NaAlSi (P4/nmm), +2% (001) biaxial strain by PBEsol (remark: doubtful) → resistivity from phonons at 300 K (in the basal plane) 59.13 μΩ cm, resistivity from phonons at 300 K (along c) 1629 μΩ cm, electron-phonon coupling constant λ 0.324, electrons' mean free path at 300 K 6.663 nm; vs measured: unstrained NaAlSi (tetragonal anti-PbFCl type, P4/nmm): resistivity 1660 μΩ cm (in the basal plane, 300 K, electrical transport), resistivity 19700 μΩ cm (along c, 300 K, electrical transport)
hexagonal ReB2, 12 GPa by r²SCAN → resistivity from phonons at 300 K (in the basal plane) 11.08 μΩ cm, resistivity from phonons at 300 K (along c) 2.579 μΩ cm, electron-phonon coupling constant λ 0.221, electrons' mean free path at 300 K 19.72 nm
C11b Ti2Pd by PBEsol → resistivity from phonons at 300 K (in the basal plane) 13.85 μΩ cm, resistivity from phonons at 300 K (along c) 18.00 μΩ cm, electron-phonon coupling constant λ 0.284, electrons' mean free path at 300 K 7.991 nm
Nb2AlC MAX phase (P63/mmc) by PBEsol → resistivity from phonons at 300 K (in the basal plane) 12.04 μΩ cm, resistivity from phonons at 300 K (along c) 56.41 μΩ cm, electron-phonon coupling constant λ 0.357, electrons' mean free path at 300 K 8.883 nm; vs measured: resistivity 29 μΩ cm (300 K), resistivity 39 μΩ cm (211 MAX phase, 300 K)